Calculated properties

C4S6 (space group P21/c) by r2SCAN+D3(BJ) -> computed E_gap 1.80 eV
Na₂PtS₂ (space group Immm), +0.8% uniaxial strain along [010] by DFT (r2SCAN) -> computed E_gap 0.94 eV
Nb₆NiBi₂ (space group P6̄2m) by DFT-PBEsol -> D(E) averaged from about 0.2 eV below to about 0.2 eV above E_F 0.921 states/eV per atom
C26H26Cl2N2S3 (space group P-1) by rVV10 (remark: doubtful: the cell may not be fully relaxed) -> lowest zone-center optical phonon frequency (negative if imaginary) 13.46 cm-1
LiAlSe₂ (lithium aluminum selenide) (space group I4̄2d) by AM05 -> heat of formation -1.08 eV/atom
Cs₂RbVOF₅ (space group I4mm) by DFT (r2SCAN) -> magnetic moment per atom 0.10 μB/atom
Ga3BN3P (space group Cm) by DFT-PBEsol -> mean atomic volume 11.7 Å³ per atom
TaRhCoCu (space group F4̄3m) by MACE-MPA-0 (machine-learned potential) (remark: without LO-TO splitting) -> highest optical phonon frequency at Γ 210 cm-1
Lu₂W₂C₃ (space group C2/m) by DFT (r2SCAN) -> density 12.70 g cm⁻³, nearest-neighbor distance averaged over all atoms 2.139 angstrom, a 11.24 angstrom, unit-cell parameter b 3.324 angstrom, unit-cell edge length c 5.579 angstrom, angle β between the conventional lattice vectors a and c 109.0 °
Li8ZrSnO8 (space group Amm2) by DFT (LDA) -> computed E_gap 3.26 eV
Te₂Se (space group R3m), at 1.5 GPa by HSE06+D3 -> computed minimum direct band gap 0.936 eV
IrCo2RuSi4 (space group Pmmm), at 10 GPa by optB88-vdW -> D(E) averaged from about 0.2 eV below to about 0.2 eV above E_F 0.436 states/eV per atom
PbSnTeSe (space group Pmm2), -0.5% uniaxial strain along [100] by hybrid DFT (HSE06) -> longest center-to-vertex distance in the Te coordination polyhedron 3.297 angstrom, mean ε_trans 0.173 %
nickel orthosilicate spinel, -1% uniaxial strain along [111] by r2SCANh -> computed E_gap 3.90 eV
HfScIr2 (space group P4/mmm) by hybrid DFT (HSE06) (remark: doubtful: it includes the strain energy of another functional's geometry) -> configurational energy (Fm3̄m ordering taken as zero) 5.520 meV per atom
HfZrSnS₃Se₃ (space group Cm), on the lattice of HfZrTiS3Se3 by r2SCAN+D3(BJ) -> optical absorption threshold at 10 per micron 1.678 eV, 589 nm reflectivity 36.89 %, refractive index at a wavelength of 589 nm 3.732, refractive index at a wavelength of 193 nm 2.297, extinction coefficient κ (λ = 193 nm) 2.306
SnGeSe₂ (space group Imma) by OFR2 -> mean atomic volume 24.0 Å³ per atom
Mg₂ZnO₃ (space group I4/mmm), -0.5% biaxial strain in the (100) plane by DFT-PBEsol -> strain energy 0.627 meV per atom, average in-plane stress (tensile positive) -1.832 GPa
infinite-layer LaNiO₂, +2.4% uniaxial strain along [001] by LDA+U -> magnetic moment per atom 0.23 μB/atom
Hf₈In (space group I4/mmm) by DFT (r2SCAN) -> D(E) averaged from about 0.2 eV below to about 0.2 eV above E_F 0.868 states/eV per atom
C₃H₆Cl₆Si₃ (space group P1̄) by r2SCAN+D3(BJ)-ATM -> computed E_gap 5.84 eV
AuGe₄ (space group Ccce), +2.4% biaxial strain in the (010) plane by DFT (r2SCAN) -> D(E) averaged from about 0.2 eV below to about 0.2 eV above E_F 0.375 states/eV per atom
TiMoCN (space group R3m) by DFT (r2SCAN) -> heat of formation -0.88 eV/atom
Mg2Cd2S3Se (space group R3m) by DFT-PBEsol -> heat of formation -0.98 eV/atom
Co₂FeAl (space group Fm3̄m) by PET-OMat-S (machine-learned potential) -> heat of formation -0.36 eV/atom [lab value: Co2FeAl (alloy, Pm-3m): formation enthalpy -90 kJ/mol (298 K, high-temperature direct synthesis calorimetry)]
LiHg₂GaSe₄ (space group I4̄) by PET-OMat-S+D3(BJ) (machine-learned potential) -> K_0 43 GPa
Mn₂Pd₃Ni₅ (space group P4/mmm) by MACE-MPA-0 (machine-learned potential) -> mean atomic volume 12.9 Å³ per atom
K2SnSeTe (space group P21/m), +2.25% uniaxial strain along [010] by hybrid DFT (HSE06) -> computed minimum direct band gap 1.533 eV, strain energy 1.823 meV per atom, uniaxial stress (tension positive) 0.687 GPa
Hf₂RuPdBi₂ (space group I4̄2d) by PET-MAD-S 1.6 (machine-learned potential) -> K_0 127 GPa
Ti₂Zr₂S₇Se (space group P3m1), on the lattice of Hf2Zr2S7Se by r2SCAN+D3(BJ) -> optical absorption threshold at 10 per micron 1.546 eV, 589 nm reflectivity 40.04 %, refractive index at a wavelength of 589 nm 3.857, extinction coefficient κ (λ = 589 nm) 1.462, refractive index at a wavelength of 193 nm 1.657, extinction coefficient κ (λ = 193 nm) 1.785
Cu₃Ga₂Sb (space group P4/mmm) by DFT-PBEsol -> heat of formation 0.10 eV/atom
Ta3VC4 (space group Pm-3m), +1.6% uniaxial strain along [001] by AM05 -> computed E_gap 0.00 eV